DFT results

V5Ge in #189; r²SCAN+rVV10; volume: 13.4 Å³/atom
Hf3GeO in #63, -1.2% [100] uniaxial strain; optB88-vdW (remark: doubtful: the k-mesh, or the interpolation on it, may be too coarse); density of states within about 0.2 eV of the Fermi level: 0.301 states/eV per atom
HfMnAuRh in F-43m; GGA-PBEsol; formation energy: -0.35 eV/atom
ZnAuSr2 in #11, +0.75% biaxial strain parallel to (001); BEEF-vdW; density of states within about 0.2 eV of the Fermi level: 0.681 states/eV per atom
Sn2NiCu4Ag in #6, -1% biaxial strain parallel to (010); GGA-PBEsol; volume: 14.2 Å³/atom
GdCoPb5 in P4/mmm, -1% biaxial strain in the (001) plane; GGA-PBEsol; lattice constant a: 4.690 Å; lattice constant c: 8.004 Å; density: 11.81 g/cm³; mean distance to the nearest neighbour: 2.955 Å; shortest distance from Gd to its first shell of neighbours: 3.316 Å; longest distance from Gd to its first shell of neighbours: 3.394 Å
Mo2CsScO8 in #164; PBEsol0; calculated band gap: 6.03 eV
Np2KTe6 in #71, +3% biaxial strain parallel to (001); GGA-PBEsol (remark: doubtful: the k-mesh, or the interpolation on it, may be too coarse); net magnetic moment: 0.70 μB/atom
Ge2Si3C2 in #160, at 4.5 GPa; r²SCAN+rVV10; density of states within about 0.4 eV of the Fermi level: 0.138 states/eV per atom
PtFe2 in #164, at 10 GPa; GGA-PBEsol; volume: 12.4 Å³/atom
PtCr2WC in #123; PBEsol+DMFT; largest lasting moment of a d shell in the paramagnet: 0.807 μB; largest instantaneous moment of a d shell: 2.166 μB; mass enhancement of the quasiparticles: 1.671
MoTa2Ge2Si4 in #5; r²SCAN; shortest distance from Mo to its first shell of neighbours: 2.564 Å; longest distance from Mo to its first shell of neighbours: 2.860 Å
samarium oxyfluoride in #129; r²SCAN (remark: doubtful: it includes the strain energy of another functional's geometry); formation energy: -3.83 eV/atom
NiCuTi4 in #123, at 4 GPa; EAM (force field); volume: 15.0 Å³/atom
CN in #58; HSE; calculated smallest direct gap: 6.129 eV; shear modulus (Hill average): 365.9 GPa; Young's modulus (Hill average): 830.5 GPa; Poisson's ratio (Hill average): 0.135; longitudinal speed of sound in a polycrystal: 15.62 km/s; transverse speed of sound in a polycrystal: 10.15 km/s
NbMnCdZnO6 in #1, opposite spins on successive (001) layers; r²SCAN+rVV10; net magnetic moment: 0.00 μB/atom
C11H17NO3 in #1, -0.75% [001] uniaxial strain; DD-r²SCANH; calculated band gap: 7.77 eV
C38H40Cl6N6O2S2 in P-1, at 2 GPa; PET-OMAD-S+D3(BJ) (machine-learned potential); lowest optical phonon at the zone centre (negative if imaginary): 35.76 cm⁻¹
CdPd6Pt in #123; PET-OMat-S (machine-learned potential); lowest optical phonon at the zone centre (negative if imaginary): 85.24 cm⁻¹
Ga4Y3N7 in R3m; PET-OMat-S (machine-learned potential); formation energy: -0.67 eV/atom
PbSnBeMgP4 in #39; r²SCAN (remark: doubtful); hole mass (harmonic mean over directions): 0.285 m_e
stannous bromide in #62, under uniaxial strain of +3% in the [001] direction, other dimensions fixed; evGW@r²SCAN; calculated smallest direct gap: 3.912 eV; vs measured: unstrained SnBr2 (Pnma): band gap = 3.4 eV (powder, 300 K, diffuse reflectance)
RhMoW2 in #166; MACE-MPA-0 (machine-learned potential); formation energy: 0.21 eV/atom
VLiTe2 in #194; r²SCAN; bulk modulus: 51 GPa
AgCrZr2 in #123, -1% biaxial strain parallel to (001); SevenNet-l3i5 (machine-learned potential); energy relative to the unstrained cell: 1.109 meV/atom; mean in-plane stress, positive in tension: -0.952 GPa
PtNiNb6 in #200; GGA-PBEsol; calculated band gap: 0.00 eV
α-AgGaO2 in R-3m; WC; mean electron effective mass: 0.31 m_e
MnKOSe in #129; PET-OMat-S (machine-learned potential) (remark: not the ground state); elastic constant C11: 22.05 GPa; elastic constant C12: 80.71 GPa; elastic constant C13: 23.21 GPa; elastic constant C33: 70.79 GPa; elastic constant C44: 5.09 GPa
C11H7AuIN in P-1, at 8 GPa; rVV10; volume: 9.8 Å³/atom; vs measured: C11H7AuIN (P-1) at ambient pressure: volume = 13.35 Å³/atom (296 K, diffraction)
TaCoGe2 in P4/nmm; SevenNet-0 (machine-learned potential); lowest optical phonon at the zone centre (negative if imaginary): 83.61 cm⁻¹
C14H8N2Se3 in #29, at 8 GPa; rVV10; mean electron effective mass: 1.70 m_e
CdZnTe2 in #115; GGA-PBEsol; hole mass (harmonic mean over directions): 0.161 m_e; shear modulus (Hill average): 18.03 GPa; Young's modulus (Hill average): 47.81 GPa; elastic constant C11: 74.03 GPa; elastic constant C12: 24.32 GPa